1. BiCl$_{3}$, two-dimensional (2D) nanosheet, -1.6% uniaxial strain in its plane, at right angles to a shortest lattice vector: HSE06 hybrid DFT calculated smallest direct gap 4.325 eV
2. YScInN$_{3}$ [I4mm]: GW (G0W0@PBEsol) calculated smallest direct gap 1.495 eV
3. GeSiN2O [P21], +2.25% biaxial strain in the (100) plane: GW (G0W0@PBE) calculated smallest direct gap 5.346 eV
4. Rb2ZrCl6 [Fm-3m], on the lattice of Cs2ZrCl6: HSE06@PBE calculated smallest direct gap 5.397 eV
5. ordered Sc$_{0.8}$Ga$_{0.2}$N [C2/m], +1% biaxial strain in the (100) plane: DFT-LDA calculated smallest direct gap 1.205 eV
6. TiGeO$_{4}$ [Cmmm]: GW (G0W0@PBEsol) calculated smallest direct gap 2.893 eV
7. B$_{2}$Nb$_{2}$SO$_{7}$ [Cm], -3% biaxial strain in the (010) plane, other dimensions held: PBE0@PBE calculated smallest direct gap 3.228 eV
8. LaYGa2O6 [P-3m1]: HSE06@PBE calculated smallest direct gap 4.232 eV
9. ordered Ge$_{0.625}$Si$_{0.375}$ [P3m1]: PBE0 calculated smallest direct gap 1.715 eV
10. hexagonal La$_{2}$O$_{3}$ [P$\bar{3}$m1], -2% uniaxial strain along [0001]: GGA-PBE calculated smallest direct gap 3.981 eV [expt.: La2O3 (C-form, Ia-3): optical gap = 5.6 eV (film, onset of strong absorption, UV absorption edge)]
11. InAlAsSb [R3m], -1.5% uniaxial strain along [0001], other dimensions held: r2SCAN meta-GGA calculated smallest direct gap 0.463 eV
12. Sr$_{2}$ZrTiO$_{6}$ [P4/mcc], +1% biaxial strain in the (001) plane: optB88-vdW calculated smallest direct gap 2.508 eV
13. ZrO$_{2}$ [I4$_{1}$/amd], on the lattice of TiO2: GGA-PBEsol calculated smallest direct gap 3.909 eV [expt.: unstrained ZrO2 (monoclinic, P21/c): smallest direct gap = 5.3 eV (electron energy loss spectroscopy)]
14. beta-Si$_{3}$N$_{4}$: HSE06 hybrid DFT calculated smallest direct gap 5.934 eV [expt.: Si3N4 (c (cubic), Fd-3m): band gap = 4.8 eV]
15. BaSrZr2O6 [P4/mmm], at 4.5 GPa: LDA (VWN) calculated smallest direct gap 3.276 eV
16. SiS2-type BeBr$_{2}$: r2SCAN+D3(BJ) calculated smallest direct gap 6.131 eV
17. KLaTi$_{2}$O$_{6}$ [Pmm2], on the lattice of KLaHf2O6: HSE06 hybrid DFT calculated smallest direct gap 3.950 eV
18. ordered Na$_{0.5}$Li$_{0.5}$S [P6$_{3}$/mmc], -1.5% biaxial strain in the (0001) plane: HSE06@PBE calculated smallest direct gap 1.856 eV
19. Pb$_{2}$MgMoO$_{6}$ [Fm$\bar{3}$m]: GGA-PBE calculated smallest direct gap 1.818 eV
20. LaScAl2O6 [I-42m]: r2SCAN meta-GGA calculated smallest direct gap 3.476 eV
21. Ga$_{5}$InN$_{6}$ [R3]: r2SCAN meta-GGA calculated smallest direct gap 1.776 eV
22. Ga$_{6}$AlInP$_{8}$ [Pm], +1.6% uniaxial strain along [010], other dimensions held: HSE06@PBE calculated smallest direct gap 1.996 eV
23. PbZrO$_{3}$ [Amm2]: HSE06@PBE calculated smallest direct gap 3.955 eV
24. Ag$_{2}$H$_{2}$OS [Pm]: PBE+U (remark: doubtful: it relaxed to a cell whose proportions differ from the given one's by over 8%) calculated smallest direct gap 0.083 eV